Simulation summary

* Si$_{2}$CO$_{6}$ (space group C2), +1.5% biaxial strain in (001), no Poisson relaxation: DFT-PBEsol calculated lowest direct bandgap 6.145 eV
* Co$_{4}$PdPt$_{3}$ (space group P4mm): DFT-PBEsol bulk modulus K 245 GPa
* Zn$_{4}$S$_{2}$SeTe (space group P3m1), [0001] axis strained uniaxially by -2%: GLLB-SC harmonic mean of the directional hole effective masses 0.327 m_0
* Co$_{6}$Ti$_{4}$ScMg (space group I4/mmm), under 5 GPa: DFT-PBEsol volumetric change -3.152 %
* Mn3Fe9Co2Ni (space group Cm): DFT-PBEsol (remark: doubtful) ΔH$_{f}$ 0.0 eV per atom
* Sn$_{2}$PbSe$_{3}$ (space group Immm), (001)-plane biaxial strain: +0.75%: PET-OMat-S (machine-learned potential) strain energy 0.776 meV atom⁻¹, avg. in-plane stress (+ = tension) 0.586 GPa
* FeAu5Ag2 (space group I4/mmm): DFT (LDA) net magnetic moment μ 0.4 μB per atom
* P$_{4}$S$_{9}$ (tetraphosphorus nonasulfide) (space group P2$_{1}$/c), [100] axis strained uniaxially by -2%: HSE06+D3(BJ) calculated lowest direct bandgap 3.430 eV, harmonic mean of the directional hole effective masses 0.994 m_0
* cubic perovskite cesium magnesium fluoride, input structure in space group I4/mcm: DFT (LDA) calculated band gap 7.1 eV
* PdPt$_{3}$Te$_{8}$ (space group R$\bar{3}$m): rev-vdW-DF2 ΔH$_{f}$ -0.3 eV per atom
* GaZn$_{3}$Ni$_{4}$Ba$_{2}$ (space group P$\bar{4}$m2): DFT (LDA) N(E) within ~0.2 eV of E$_{F}$ 0.609 states/eV per atom
* α-lithium nitride, (0001)-plane biaxial strain: +2.4%: DFT-PBEsol (remark: doubtful) low-frequency dielectric constant 12 [experiment: unstrained Li3N (P6/mmm): static permittivity = 10.5 (in the basal plane, infrared reflectivity)]
* Pt$_{3}$Zr$_{3}$Ge$_{2}$Si (space group P$\bar{6}$2m): optB88-vdW calculated band gap 0.0 eV
* Al$_{2}$GeSe (space group I$\bar{4}$2d), (001)-plane biaxial strain: -2.4%: MS1 effective mass of electrons 0.34 m_0
* Cs$_{2}$SiF$_{6}$ (caesium hexafluorosilicate) (space group Fm$\bar{3}$m), (111)-plane biaxial strain: +2%: sX-LDA calculated band gap 9.2 eV
* SiSe2 (space group P-3m1): M06-SX calculated band gap 1.3 eV [experiment: SiSe2 (phase not stated): band gap = 2.4 eV]
* AlZn$_{4}$Pd$_{5}$ (space group P4/mmm): DFT-r2SCAN length of lattice vector a 3.100 Å, c-axis lattice parameter 14.54 Å, density 9.751 g/cc, avg. NN distance r$_{NN}$ 2.619 Å
* monoclinic Al2InGaSe2S2 (space group Cm, no. 8), Cm order with 67% unlike pairs: PET-OMat-S+D3(BJ) (machine-learned potential) (remark: doubtful: it relaxed to a cell whose proportions differ from the given one's by over 8%) atomic volume 24 A^3/atom
* IrNa$_{2}$Br$_{6}$ (space group Fm$\bar{3}$m): DFT-r2SCAN atomic volume 29 A^3/atom
* C2H6N4Se2 (space group P21/c), +1.5% biaxial strain in the (001) plane: r2SCAN+D3(BJ) length of lattice vector a 6.344 Å, length of lattice vector b 4.786 Å, c-axis lattice parameter 11.81 Å, density 2.527 g/cc, avg. NN distance r$_{NN}$ 1.184 Å, smallest first-neighbour distance of carbon 1.313 Å
* PbTi$_{3}$O (space group Pm$\bar{3}$m): AM05 net magnetic moment μ 0.4 μB per atom
* CrWSi$_{4}$C$_{6}$ (space group P3m1): SevenNet-0 (machine-learned potential) G$_{H}$ 73.22 GPa, Hill-averaged Young's modulus 196.5 GPa, single-crystal elastic constant C11 294.5 GPa, single-crystal elastic constant C12 137.3 GPa, single-crystal elastic constant C13 158.1 GPa, single-crystal elastic constant C33 391.8 GPa
* Ta$_{3}$Hf$_{2}$N$_{4}$ (space group P$\bar{3}$m1): DFT-r2SCAN calculated band gap 0.0 eV
* Co$_{2}$YB$_{2}$ (space group I4/mmm), in the unit cell of YCo$_{2}$P$_{2}$: DFT-HSE06 calculated band gap 0.0 eV
* Al$_{3}$AgMg$_{4}$ (space group P4/mmm): DFT-r2SCAN N(E) within ~0.2 eV of E$_{F}$ 0.334 states/eV per atom, G$_{H}$ 33.63 GPa, Hill-averaged Young's modulus 85.40 GPa, single-crystal elastic constant C11 106.9 GPa, single-crystal elastic constant C12 29.39 GPa, single-crystal elastic constant C13 45.19 GPa
* Nb$_{3}$GeO$_{6}$ (space group P6$_{3}$22), (0001)-plane biaxial strain: -0.8%: optPBE-vdW atomic volume 13 A^3/atom
* CdHgSTe (space group R3m), (0001)-plane biaxial strain: +1%: rev-vdW-DF2 (remark: without LO-TO splitting) highest phonon wavenumber at q = 0 (without LO–TO splitting) 245 cm⁻¹
* Cr3Si-type Nb$_{3}$Si, (111)-plane biaxial strain: -2.4%: DFT-r2SCAN atomic volume 16 A^3/atom [experiment: unstrained Nb3Si (Pm-3m): volume = 18.79 Å³/atom (diffraction)]
* GeSbTe$_{3}$ (space group R3m), (0001)-plane biaxial strain: +3%: r2SCAN+rVV10 (remark: doubtful) strain energy 13.00 meV atom⁻¹
* PtNiW$_{2}$ (space group P4/mmm): DFT-PBEsol calculated band gap 0.0 eV
* L12 trinickel silicide: DFT (LDA) N(E) within ~0.2 eV of E$_{F}$ 0.524 states/eV per atom, mean carrier speed at the Fermi energy 1.530 10⁵ m/s
* VTiO$_{4}$ (space group I$\bar{4}$m2): LAK net magnetic moment μ 0.2 μB per atom